{"formula": "orthorhombic Zn₂MgS₃", "sg": "Imm2, no. 44", "xc": "a fit to the RPA's screening (on r2SCAN's bands)", "screening wavenumber [Å⁻¹]": 1.25}
{"formula": "tetragonal SrO₂ (strontium dioxide)", "sg": "I4/mmm, no. 139", "expt.": "volume 13.76 Å³/atom (diffraction)", "xc": "DFT-r2SCAN", "average volume per atom [Å^3/atom]": 13.9}
{"formula": "monoclinic LaTlP₂Se₆", "sg": "P2₁, no. 4", "xc": "r2SCAN+rVV10", "calculated density [g cm⁻³]": 5.42, "cohesive energy [eV per atom]": 3.81}
{"formula": "trigonal ReTiLiO₆", "sg": "P312, no. 149", "xc": "DFT-r2SCAN", "formation enthalpy [eV per atom]": -2.28}
{"formula": "orthorhombic FeGaO₄H₂", "sg": "Fdd2, no. 43", "xc": "r2SCAN+U", "calculated minimum direct band gap [eV]": 2.68}
{"formula": "rhombohedral Np₂Ce₃O₁₀", "sg": "R3̄m, no. 166", "xc": "DFT-r2SCAN", "incompressibility [GPa]": 200}
{"formula": "rhombohedral Mn₂LiAsO₆", "sg": "R3, no. 146", "case": "element: Li", "xc": "r2SCAN+U", "calculated energy gap E_g of the framework with all Li atoms removed [eV]": 1.56}
{"formula": "SrMn2O8", "sg": "Fddd", "xc": "r2SCAN+U", "formation enthalpy [eV per atom]": -1.42}
{"formula": "Th2O(PO4)2", "sg": "C2/m", "xc": "DFT-r2SCAN", "formation enthalpy [eV per atom]": -3.28}
{"formula": "hexagonal Rh₃Ti", "sg": "P6₃/mmc, no. 194", "xc": "DFT-PBE", "modulus of rigidity (G) [GPa]": 101, "elastic modulus [GPa]": 265}
{"formula": "rhombohedral AlGaO₃", "sg": "R32, no. 155", "xc": "DFT-r2SCAN", "average volume per atom [Å^3/atom]": 9.1}
{"formula": "hexagonal VBrCl", "sg": "P6₃mc, no. 186", "xc": "r2SCAN+rVV10", "formation enthalpy [eV per atom]": -1.52}
{"formula": "Sr2La4Ni3O11", "sg": "Immm", "xc": "r2SCAN+U", "magnetization M [μB/atom]": 0.00}
{"formula": "tetragonal PdMg", "sg": "P4/mmm, no. 123", "xc": "DFT-PBE", "calculated density [g cm⁻³]": 6.72, "energy above the lowest-energy combination of other phases [meV/atom]": -132, "cohesive energy [eV per atom]": 3.33, "total density of states (TDOS) at E_F [per eV per atom]": 0.32}
{"formula": "tetragonal AlNiPt₂", "sg": "P4/mmm, no. 123", "xc": "DFT-PBE", "site magnetic moment (max.) [μ_B]": 0.49, "μ_0M_s [T]": 0.14, "abs(P(E_F)) [%]": 28, "min(E_non-FM) − E_FM [meV per magnetic atom]": 11}
{"formula": "monoclinic HgCl (dimercury dichloride)", "sg": "C2/c, no. 15", "expt.": "HgCl (I4/mmm): band gap 3.5 eV", "xc": "DFT-HSE06", "calculated bandgap energy [eV]": 3.01}